Computed values

| Formula | Symmetry | Theory | Remark | μ_spin(Ir) [Bohr magnetons] | expt. |
|---|---|---|---|---|---|
| B2 YIr | Pm-3m | r²SCAN+rVV10 | - | 0.21 | - |
| sodium iridate | C2/m, #12 | r²SCAN0 | - | 0.51 | ordered moment = 0.22 μB (for Ir, zigzag order, neutron diffraction) |
| post-perovskite calcium iridate | - | revTPSS | - | 0.37 | - |
| HoIr | Pm3̄m, #221 | AM05 | 4f moments left out | 0.00 | - |
| honeycomb lithium iridate | - | rev-vdW-DF2 | - | 0.51 | ordered moment = 0.4 μB (for Ir, 5.9 K, neutron powder diffraction) |
| rutile-type iridium dioxide | - | BLYP | - | 0.00 | - |
| B2 LuIr | Pm-3m | r²SCAN+D4 | - | 0.00 | - |